DFT results

crystal	symmetry	system	method	remark	result	experimental value
MgZrCu	P4/nmm	-	DFT-r2SCAN	-	density of states within about 0.2 eV of the Fermi level 0.385 states/eV per atom; Drude plasma energy (mean over directions) 4.559 eV; Drude plasma energy (in the basal plane) 4.835 eV; Drude plasma energy (along c) 3.951 eV; resistivity times mean free path, ρλ (mean over directions) 15.63 10⁻¹⁶ Ω m²; resistivity times mean free path, ρλ (in the basal plane) 14.33 10⁻¹⁶ Ω m²	-
MgCdZnS3	R3m	+2% uniaxial strain along [11-20]	SevenNet-0 (machine-learned potential)	-	energy relative to the unstrained cell 1.564 meV/atom; uniaxial stress, positive in tension 1.078 GPa	-
AlB2N3	Imm2	-	DFT-PBEsol	without LO-TO splitting	highest zone-center phonon frequency 944 cm⁻¹	-
rock-salt YP	Fm-3m	-	DFT-r2SCAN	-	shear modulus (Hill average) 64.42 GPa; Young's modulus (Hill average) 156.0 GPa; elastic constant C11 207.1 GPa; elastic constant C12 31.45 GPa; elastic constant C44 52.25 GPa; highest zone-centre vibration of the computed cell 286.5 cm⁻¹	-
Mg2ZnSSe2	Cmc21	-	DFT-PBEsol	-	volume 24 Å³ per atom	-
CaAuSb	P63mc	-	rSCAN	-	density of states within about 0.2 eV of the Fermi level 0.047 states/eV per atom	-
LuSc3Zn2In2	I4mm	-	DFT-HSE06	-	longitudinal speed of sound in a polycrystal 4.425 km/s; transverse speed of sound in a polycrystal 2.531 km/s; elastic Debye temperature 302.5 K	-
CsRbLi2Se2	P4mm	-	M06-SX	-	theoretical smallest direct gap 3.440 eV	-
ZrTiB4	P6/mmm	2 + 2 superlattice	N12	-	volume 9 Å³ per atom	-
PbFe2S4	I4/m	-	HSE03	-	volume 24 Å³ per atom	-
TaN (tantalum mononitride)	Pm-3m	on the lattice of WN	r2SCAN+SOC	-	density of states within about 0.2 eV of the Fermi level 0.651 states/eV per atom	-
IrLiIn2	Fm-3m	-	DFT-r2SCAN	-	volume 17 Å³ per atom	volume = 16.88 Å³/atom (diffraction)
monoclinic Cu2SiS3	-	+1.5% biaxial strain in the (001) plane	DFT-r2SCAN	-	static dielectric constant 10	-
CaCuTeF	P4/nmm	+1.5% biaxial strain in the (001) plane	SevenNet-0 (machine-learned potential)	-	energy relative to the unstrained cell 2.042 meV/atom; mean in-plane stress, positive in tension 1.087 GPa	-
Cd3Hg2S4Te	Imm2	-	DFT-r2SCAN	without LO-TO splitting	highest zone-center phonon frequency 268 cm⁻¹	-
Cd3PBr2Cl	Pm	-	DFT-HSE06	-	theoretical band gap 2.2 eV	-